Computed values

Task: estimate the r2SCAN result for α-sodium hydroxide.
Answer: unit cell dimension a 3.371 Å, b-axis length 10.86 Å, unit cell dimension c 3.365 Å, calculated density 2.157 g/cm^3, mean nearest-neighbor separation 1.402 Å and longest Na–X distance (X = first-shell neighbor) 2.762 Å
In experiments on it, a = 3.404 Å (alpha, orthorhombic, 300 K, Cmcm setting, synchrotron powder X-ray diffraction, on the paper's own axes) and the density is 2.03 g/cm³.

Task: estimate the Stillinger-Weber (force field) result for trigonal Cd2 Hg1 S2 Se1 (space group P3m1) (ε_biax = +0.8% in the (0001) plane).
Answer: ΔE vs. the undeformed cell 1.202 meV atom⁻¹ and average in-plane stress (σxx + σyy)/2 (tensile > 0) 0.924 GPa

Q: What does PBEsol give for orthorhombic Cd2 Ga1 P4 Ta1 (space group Pmm2) (remark: without LO-TO splitting)?
A: The top zone-centre optical mode is 397 1/cm.

Task: estimate the LDA result for rhombohedral In2 P1 Sb1 (space group R3m) (under an applied pressure of 8 GPa).
Answer: V/N 25.7 Å^3/atom

Q: What does MEAM (force field) give for hcp copper (ε_biax = +1.6% in the (0001) plane)?
A: The V/N is 12.1 Å^3/atom.
In experiments on unstrained Cu (Fm-3m), the volume is 11.81 Å³/atom (diffraction).

Q: What does PBEsol give for cubic Cs2 I6 Pd1 (space group Fm-3m) (uniaxially strained by -2% along [110]) (remark: without LO-TO splitting)?
A: The top zone-centre optical mode is 202 1/cm.

Task: estimate the PBE result for Hf2WPtSi4 (space group Pm).
Answer: V/N 16.4 Å^3/atom

Task: estimate the WC result for W (space group Im-3m).
Answer: average DOS within approximately ±0.2 eV of the Fermi level 0.459 states/eV per atom and average electron speed at the Fermi level 8.324 10⁵ m/s

Task: estimate the LDA result for C15 ZrMo2 (ε_biax = +0.8% in the (001) plane).
Answer: average DOS within approximately ±0.2 eV of the Fermi level 0.538 states/eV per atom, ΔE vs. the undeformed cell 1.659 meV atom⁻¹ and average in-plane stress (σxx + σyy)/2 (tensile > 0) 1.826 GPa

Task: estimate the CHGNet 0.3.0 (machine-learned potential) result for hexagonal Ti3Sn.
Answer: V/N 18.0 Å^3/atom

Q: What does PBEsol give for monoclinic Ge1 Pd2 Pt2 Si3 (space group Pm)?
A: The unit cell dimension a is 5.619 Å, the b-axis length is 3.561 Å, the unit cell dimension c is 6.041 Å, the calculated density is 10.44 g/cm^3, the mean nearest-neighbor separation is 2.441 Å and the angle β between the conventional lattice vectors a and c is 90.03 degrees.

Q: What does PBE give for tetragonal Al7 Co2 Cu3 Ru2 (space group P4mm) (ε_biax = +0.8% in the (001) plane)?
A: The unit cell dimension a is 2.991 Å, the unit cell dimension c is 20.41 Å, the calculated density is 6.361 g/cm^3, the mean nearest-neighbor separation is 2.544 Å, the minimum distance from Ru to its nearest neighbors is 2.522 Å and the longest Ru–X distance (X = first-shell neighbor) is 2.991 Å.

Task: estimate the r2SCAN result for hexagonal Hf1 N2 Nb1 (space group P-6m2).
Answer: average DOS within approximately ±0.2 eV of the Fermi level 0.334 states/eV per atom and average electron speed at the Fermi level 4.706 10⁵ m/s

Task: estimate the PBE result for rhombohedral In1 K1 S2 (space group R-3m).
Answer: computed band gap 2.06 eV

Task: estimate the PBE+D3(BJ) result for In2TeSe (space group R3m) (remark: without LO-TO splitting).
Answer: top zone-centre optical mode 208 1/cm

Task: estimate the LDA result for monoclinic Br1 Cl3 Ni2 (space group C2/m).
Answer: directionally averaged hole effective mass (harmonic mean) 1.067 m_0 and highest spin magnetic moment among all atomic sites 1.397 μ_B

Q: What does WC give for cubic magnesium phosphide (space group Pn-3m)?
A: The computed min. direct gap is 1.123 eV.
In experiments on Mg3P2 (Ia-3), the band gap is 1.6 eV (approximate value).

Q: What does r2SCAN+D3(BJ) give for tetragonal Eu1 Ga6 Na1 (space group P4/mmm) (remark: doubtful)?
A: The average DOS within approximately ±0.2 eV of the Fermi level is 0.460 states/eV per atom and the spin polarization near the Fermi level is 21.67 %.

Q: What does PBE give for orthorhombic Cd4 S3 Te1 (space group Amm2) (ε_biax = +2% in the (010) plane)?
A: The longest S–X distance (X = first-shell neighbor) is 2.661 Å and the ε⊥ (normal to the (010) plane) is -1.748 %.

Q: What does r2SCAN give for scheelite SrWO4 (space group I41/a) (-4.5% biaxial strain in the (001) plane, other dimensions held) (remark: doubtful)?
A: The conduction-band effective mass is 3.37 m_0.

Task: estimate the rigid-ion Morse (force field) result for orthorhombic Ge1 O8 Si1 Sn2 (space group Cmm2) (uniaxially strained by -4.5% along [001]).
Answer: V/N 10.1 Å^3/atom

Task: estimate the PBE+U result for monoclinic Cr2 K6 O7 (space group P2_1/c).
Answer: highest spin magnetic moment among all atomic sites 1.940 μ_B

Q: What does LDA give for monoclinic N5 Ti3 Zr2 (space group C2/m) (ε_biax = +1.5% in the (001) plane)?
A: The average DOS within approximately ±0.2 eV of the Fermi level is 0.398 states/eV per atom, the ΔE vs. the undeformed cell is 8.394 meV atom⁻¹ and the average in-plane stress (σxx + σyy)/2 (tensile > 0) is 8.578 GPa.

Q: What does GFN1-xTB (tight binding) give for orthorhombic Si3 Sn1 (space group Fmm2) (ε_biax = +1.5% in the (010) plane) (remark: without LO-TO splitting)?
A: The top zone-centre optical mode is 458 1/cm.